DFT results

SnPb<sub>3</sub>S<sub>4</sub> (space group Pmn2<sub>1</sub>, #31) was studied in DD-r2SCANH, where its calculated width of the largest electronic gap close to E<sub>F</sub> equals 1.304 eV and its calculated energy of the lowest unoccupied state relative to the highest occupied state equals 1.304 eV.
Within r2SCAN+SOC, cubic calcium metasilicate perovskite (space group Pm-3m, #221) is found to have a calculated width of the largest electronic gap close to E<sub>F</sub> of 4.856 eV and a calculated energy of the lowest unoccupied state relative to the highest occupied state of 4.856 eV.
V<sub>Sn</sub><sup>0</sup> in a sheet of PtSnO<sub>4</sub> (calculated in a cell of 36 atoms) was studied in r2SCAN+D3(BJ)-ATM (remark: doubtful), where its calculated width of the largest electronic gap close to E<sub>F</sub> equals 1.156 eV.
V<sub>Cl</sub><sup>0</sup> in TiTlCs<sub>2</sub>Cl<sub>6</sub> (space group R-3, #148) (calculated in a cell of 30 atoms) was studied in r2SCAN50 (remark: doubtful), where its calculated width of the largest electronic gap close to E<sub>F</sub> equals 3.695 eV.
Within BEEF-vdW, a neutral O vacancy (site 4 of 4) in BaPbTi2O6 (space group Amm2) (30-atom cell) is found to have a calculated width of the largest electronic gap close to E<sub>F</sub> of 1.783 eV and a calculated energy of the lowest unoccupied state relative to the highest occupied state of 0.149 eV.
A neutral Al vacancy (site 1 of 2) in Al2TaNbO8 (space group C2) (24-atom cell) was studied in HSEsol, where its calculated width of the largest electronic gap close to E<sub>F</sub> equals 1.885 eV, its calculated energy of the lowest unoccupied state relative to the highest occupied state equals 0.559 eV, its M<sub>tot</sub> per cell equals 3 μ_B and its largest local spin magnetic moment μ<sub>spin</sub> equals 0.717 μ_B.
Pb<sub>Ag</sub> (8-fold site) in Ag<sub>4</sub>Rb<sub>2</sub>S<sub>3</sub> (space group C2/m, #12) (doped with 12.5% lead) was studied in HSE12, where its calculated width of the largest electronic gap close to E<sub>F</sub> equals 0.805 eV and its calculated energy of the lowest unoccupied state relative to the highest occupied state equals 0.000 eV.
Te<sub>S</sub> (next to 1 S) in Pd<sub>2</sub>BaS<sub>4</sub> (space group P2<sub>1</sub>/m, #11) (1 of 32 replaced) was studied in evGW@r2SCAN (remark: doubtful: the step to a band edge, which was taken from another method's bands, may not hold here), where its calculated width of the largest electronic gap close to E<sub>F</sub> equals 1.966 eV and its calculated energy of the lowest unoccupied state relative to the highest occupied state equals 1.966 eV.
Within DFT-HSE06, S<sub>O</sub> (next to 4 Cd) in ordered Mg<sub>0.2</sub>Cd<sub>0.8</sub>O (space group I-4, #82) (1 of 20 replaced) is found to have a calculated width of the largest electronic gap close to E<sub>F</sub> of 1.572 eV and a calculated energy of the lowest unoccupied state relative to the highest occupied state of 1.572 eV.
Within DFT-PBEsol, C<sub>O</sub> in La<sub>2</sub>MgGeO<sub>6</sub> (space group R-3, #148) (doped with 16.7% carbon) is found to have a calculated width of the largest electronic gap close to E<sub>F</sub> of 1.544 eV and a calculated energy of the lowest unoccupied state relative to the highest occupied state of 0.000 eV.
Mo substituting for Ge in rutile GeO2 (space group P42/mnm) (1 in 8) was studied in DFT-HSE06, where its calculated width of the largest electronic gap close to E<sub>F</sub> equals 1.775 eV, its calculated energy of the lowest unoccupied state relative to the highest occupied state equals 1.775 eV and its M<sub>tot</sub> per cell equals 2 μ_B. Experimentally, undoped GeO2 (rutile, P42/mnm) has a band gap of 4.68 eV (10 K, optical absorption).
Within evGW@r2SCAN, Zr<sub>3</sub>Ge<sub>2</sub>SiN<sub>8</sub> (space group Imm2, #44) is found to have a calculated width of the largest electronic gap close to E<sub>F</sub> of 1.979 eV and a calculated energy of the lowest unoccupied state relative to the highest occupied state of 1.979 eV.
Pb<sub>Sn</sub> in SnZnPAs (space group I2<sub>1</sub>2<sub>1</sub>2<sub>1</sub>, #24) (doped with 10% lead) was studied in DD-r2SCANH, where its calculated width of the largest electronic gap close to E<sub>F</sub> equals 1.004 eV and its calculated energy of the lowest unoccupied state relative to the highest occupied state equals 1.004 eV.
N substituting for O in CdGeTeO6 (space group P312) (1 in 18) was studied in HSE03, where its calculated width of the largest electronic gap close to E<sub>F</sub> equals 2.502 eV, its calculated energy of the lowest unoccupied state relative to the highest occupied state equals 2.502 eV, its M<sub>tot</sub> per cell equals 1 μ_B and its largest local spin magnetic moment μ<sub>spin</sub> equals 0.743 μ_B.
Within DFT-PBEsol, CaLiSb (space group Pnma, #62) is found to have a calculated width of the largest electronic gap close to E<sub>F</sub> of 0.515 eV and a calculated energy of the lowest unoccupied state relative to the highest occupied state of 0.515 eV.
S<sub>O</sub> in barium molybdate (BaMoO<sub>4</sub>) (space group I4<sub>1</sub>/amd, #141) (1 of 32 replaced) was studied in vdW-DF-cx, where its calculated width of the largest electronic gap close to E<sub>F</sub> equals 3.129 eV and its calculated energy of the lowest unoccupied state relative to the highest occupied state equals 3.129 eV. Measurements on undoped BaMoO4 (scheelite, I41/a) find an optical gap of 4.5 eV (powder, ball-milled 5 h at 500 rpm, crystallite size 24 nm, UV-Vis absorption).
V<sub>F</sub><sup>0</sup> (site 1 of 3) in AgMg<sub>2</sub>F<sub>5</sub> (space group Cmcm, #63) (calculated in a cell of 48 atoms) was studied in HSEsol, where its calculated width of the largest electronic gap close to E<sub>F</sub> equals 2.123 eV, its calculated energy of the lowest unoccupied state relative to the highest occupied state equals 1.153 eV, its M<sub>tot</sub> per cell equals 1 μ_B and its largest local spin magnetic moment μ<sub>spin</sub> equals 0.177 μ_B.
P substituting for N (site 5 of 8) in YSc3Al4N8 (space group Cm) (12.5% P) was studied in GW (G₀W₀@r2SCAN), where its calculated width of the largest electronic gap close to E<sub>F</sub> equals 2.139 eV and its calculated energy of the lowest unoccupied state relative to the highest occupied state equals 2.139 eV.
Within DFT-HSE06, N<sub>O</sub> in LiNaSeO<sub>4</sub> (space group I-4, #82) (doped with 25% nitrogen) is found to have a calculated width of the largest electronic gap close to E<sub>F</sub> of 2.803 eV, a calculated energy of the lowest unoccupied state relative to the highest occupied state of 2.803 eV, a M<sub>tot</sub> per cell of 1 μ_B and a largest local spin magnetic moment μ<sub>spin</sub> of 0.585 μ_B.
Zn<sub>Li</sub> in CrLiRbO<sub>4</sub> (space group P6<sub>3</sub>, #173) (1 of 6 replaced) was studied in DFT-HSE06, where its calculated width of the largest electronic gap close to E<sub>F</sub> equals 3.357 eV, its M<sub>tot</sub> per cell equals 1 μ_B and its largest local spin magnetic moment μ<sub>spin</sub> equals 0.382 μ_B.
A neutral H interstitial in elpasolite Cs2NaBiF6 (space group Fm-3m) (30-atom cell) was studied in DFT-PBEsol, where its calculated width of the largest electronic gap close to E<sub>F</sub> equals 3.231 eV and its calculated energy of the lowest unoccupied state relative to the highest occupied state equals 0.643 eV.
Within DFT-r2SCAN, Sb substituting for Zn in Hg3ZnS4 (space group P-43m) (1 in 4) is found to have a calculated width of the largest electronic gap close to E<sub>F</sub> of 0.677 eV and a calculated energy of the lowest unoccupied state relative to the highest occupied state of 0.000 eV.
Within DFT-HSE06, Ca substituting for Mg in rock-salt MgSe (space group Fm-3m) (1 in 27) is found to have a calculated width of the largest electronic gap close to E<sub>F</sub> of 2.748 eV and a calculated energy of the lowest unoccupied state relative to the highest occupied state of 2.748 eV. Measurements on undoped MgSe (zincblende, F-43m) find a band gap of 4.0 eV.
Cr<sub>3</sub>InMg<sub>2</sub>S<sub>8</sub> (space group R-3m, #166) was studied in M05-2X (remark: not the ground state), where its calculated width of the largest electronic gap close to E<sub>F</sub> equals 4.554 eV, its calculated energy of the lowest unoccupied state relative to the highest occupied state equals 4.554 eV and its largest local spin magnetic moment μ<sub>spin</sub> equals 3.190 μ_B.
S<sub>Hg</sub><sup>0</sup> in mercuric sulfide (HgS) (space group P4<sub>2</sub>/mnm, #136) (calculated in a cell of 32 atoms) was studied in M06-HF (remark: doubtful), where its calculated width of the largest electronic gap close to E<sub>F</sub> equals 5.012 eV. As measured, undoped HgS (cinnabar (alpha), P3121) has a band gap of 2.1 eV (direct).
A neutral S vacancy in Na6S2O9 (space group I4/mmm) (34-atom cell) was studied in DFT-r2SCAN (remark: doubtful), where its calculated width of the largest electronic gap close to E<sub>F</sub> equals 1.717 eV.
F<sub>O</sub> (site 1 of 3) in TaGaBaO<sub>5</sub> (space group C2/c, #15) (1 of 20 replaced) was studied in r2SCAN+D3(BJ)-ATM, where its calculated width of the largest electronic gap close to E<sub>F</sub> equals 4.113 eV and its calculated energy of the lowest unoccupied state relative to the highest occupied state equals 0.000 eV.
Within DFT-HSE06, Ge2TeS2 (space group Cc) is found to have a calculated width of the largest electronic gap close to E<sub>F</sub> of 2.123 eV and a calculated energy of the lowest unoccupied state relative to the highest occupied state of 2.123 eV.
SnZrS<sub>4</sub> (space group P2<sub>1</sub>, #4) was studied in evGW0@r2SCAN, where its calculated width of the largest electronic gap close to E<sub>F</sub> equals 1.620 eV and its calculated energy of the lowest unoccupied state relative to the highest occupied state equals 1.620 eV.
Within DFT-PBEsol, a neutral Si vacancy in HfSn2SiO8 (space group I-4m2) (48-atom cell) (remark: doubtful) is found to have a calculated width of the largest electronic gap close to E<sub>F</sub> of 1.261 eV.
Within DFT-r2SCAN, Cd<sub>Ag</sub> in AgCNS (space group Pnnm, #58) (1 of 8 replaced) is found to have a calculated width of the largest electronic gap close to E<sub>F</sub> of 1.540 eV and a calculated energy of the lowest unoccupied state relative to the highest occupied state of 0.239 eV. When AgCNS (C2/c) is measured, the band gap is 3.4 eV (powder, nanostructure, diffuse reflectance).
Rh<sub>Gd</sub> (site 1 of 2) in gadolinia (Gd<sub>2</sub>O<sub>3</sub>) (space group Ia-3, #206) (1 of 16 replaced) was studied in B3LYP, where its calculated width of the largest electronic gap close to E<sub>F</sub> equals 4.134 eV, its calculated energy of the lowest unoccupied state relative to the highest occupied state equals 4.134 eV, its M<sub>tot</sub> per cell equals 105 μ_B and its largest local spin magnetic moment μ<sub>spin</sub> equals 6.910 μ_B. In experiments on undoped Gd2O3 (Ia-3), the band gap is 5.2 eV.